DFT results

SiGe [P3m1], -3% biaxial strain in the (11-20) plane | GFN1-xTB (tight binding) | volume per atom 22 Å³ per atom
Pb4SSe3 [Pmmm] | PBE | calculated band gap 0.4 eV
ReMoS2Te2, isolated sheet, +2.4% uniaxial strain along a shortest lattice vector | PBEsol | length of lattice vector a 3.319 Å | lattice parameter b 5.701 Å | mean NN distance 2.484 Å | separation of the outermost nuclei along the surface normal 3.555 Å | min. Mo–1NN distance 2.400 Å | longest center-to-vertex distance in the Mo coordination polyhedron 2.459 Å
HfS2, isolated sheet | LAK | calculated band gap 2.1 eV
TiZrO4 [I-4m2] | PBE | calculated smallest valence-to-conduction band gap at the same k-point 2.458 eV [experimental value: TiZrO4 (alloy, Pbcn): band gap = 3.65 eV (diffuse reflectance at room temperature)]
Ni3FeAgLiO8 [R3m] | r2SCAN | total magnetic moment per atom 0.2 μB per atom
AlGa3O6 [R3], +3% biaxial strain in the (0001) plane | PBE | m_e* 0.23 m₀
LiNbO3-type TiMgO3 [R3c] | HSEsol | calculated smallest valence-to-conduction band gap at the same k-point 5.198 eV [experimental value: TiMgO3 (R-3): band gap = 3.7 eV (298 K)]
BiSc2F9 [Cmmm], on the lattice of YSc2F9 | PBEsol | calculated band gap 4.3 eV
rhombohedral NbKO3 | PBE | mean electronic dielectric constant ε_∞ 5.130 | orientationally averaged refractive index in the long-wavelength limit 2.265 | refractive index difference n_e − n_o -0.124 [experimental value: NbKO3 (Amm2): electronic permittivity = 4.69, refractive index = 2.33 (at 633 nm), size of the birefringence = 0.1478 (single crystal)]
WMoO6 [P4cc] | AM05 (remark: doubtful) | hole effective mass (harmonic mean over directions) 1.749 m₀
AuNaC2N2 [R-3] | r2SCAN+D4 (remark: doubtful) | hole effective mass (harmonic mean over directions) 0.385 m₀
LiBiCl6 [R-3], -1% uniaxial strain along [0001] | PBEsol | length of lattice vector a 6.296 Å | c 16.98 Å | density 3.663 g/cc | mean NN distance 2.514 Å | min. Bi–1NN distance 2.508 Å | longest center-to-vertex distance in the Bi coordination polyhedron 2.508 Å
CaKCO3F [P-6m2] | GLLB-SC | m_e* 0.65 m₀
GaInSe2 [R3m] | PBE+D2 (remark: doubtful: it includes the strain energy of another functional's geometry) | formation energy per atom -0.4 eV atom⁻¹
SrGeMoO6 [P312] | PBE | hole effective mass (harmonic mean over directions) 2.551 m₀